Calculated properties

| compound | space group | case | theory | remark | calculated smallest direct gap [eV] | experiment |
|---|---|---|---|---|---|---|
| ZrSeTe | R3m | sheet, 2 layers | LDA+SOC | doubtful: the gap is so narrow that the bands may be crossed or inverted | 0.453 | - |
| wurtzite GaN | P63mc | (10-10) surface, 5.5 Å film | DFT (LDA) | - | 2.035 | bulk GaN (wurtzite, P63mc): band gap 3.4 eV (at Γ) |
| MgTe | P63mc | - | DFT-PBEsol | - | 2.362 | MgTe (F-43m): band gap 3.6 eV |
| (110) BNbO4 surface | I41/amd | 8.9-Å-thick slab | DFT-PBEsol | - | 2.561 | - |
| ZrSiC2 | P63mc | (10-10) surface, 14.3 Å film | HSE06@PBE | - | 0.893 | - |
| Ga3Se2S | Cm | isolated sheet, N = 2 layers | HSE06@PBE | - | 2.451 | - |
| Pb4SnSe5 | I4/mmm | - | DFT-r2SCAN | - | 0.346 | - |
| In2SbI | P63mc | isolated sheet, N = 3 layers | HSE06@PBE | - | 1.110 | - |
| HfZrSe4 | P21/m | isolated sheet, 1L nanosheet | HSE03 | - | 0.923 | - |
| HfZrS2Se2 | P2/m | isolated sheet, 1L nanosheet | PBE0@PBE | - | 2.196 | - |
| (11-20) ZnHgSSe surface | R3m | 6.1-Å-thick slab | DFT-PBEsol | - | 1.296 | - |
| (11-20) Cd2SSe surface | P3m1 | 4.2-Å-thick slab | DFT-PBEsol | - | 2.236 | - |
| W2MoS5Se | Cm | isolated sheet, N = 2 layers | r²SCAN+D3(BJ) | - | 1.647 | - |
| Cd3Zn3TeS2Se3 | P31m | (10-10) surface, 6.3 Å film | DFT (LDA) | - | 2.075 | - |
| (11-20) HfSiC2 surface | P3m1 | 8.2-Å-thick slab | HSE06@PBE | - | 1.195 | - |
| BaSnF4 | P4/nmm | sheet, 1 layer | revPBE+D3(BJ) | - | 4.607 | - |
| (10-10) Sr2MgH6 surface | P-3m1 | 9.4-Å-thick slab | PBE0@PBE | - | 3.074 | - |
| Ca2Si | Fm-3m | - | HSE06@PBE | - | 1.176 | Ca2Si (Pnma): band gap 0.9 eV (298 K, from conductivity slope or optical absorption edge, not stated which) |
| stibnite-type Bi2S3 | - | isolated sheet, 1L nanosheet | DFT (LDA) | - | 1.403 | Bi2S3 (Pnma): smallest direct gap 1.7 eV (electrodeposited film) |
| SnBiSbTe4 | R3m | - | DFT-PBEsol | - | 0.204 | - |
| BiSbI6 | P312 | - | PBE0@PBE | - | 3.055 | - |
| (100) monoclinic Ga2O3 surface | - | 17.9-Å-thick slab | DFT-PBEsol | - | 2.217 | bulk Ga2O3 (β, C2/m): smallest direct gap 4.9 eV (ARPES) |
| sinoite (Si2N2O) | - | (110) facet, 18.8-Å-thick slab | PBE0 | - | 6.203 | - |
| Na2Te | Pnma | - | DFT-r2SCAN | - | 2.293 | - |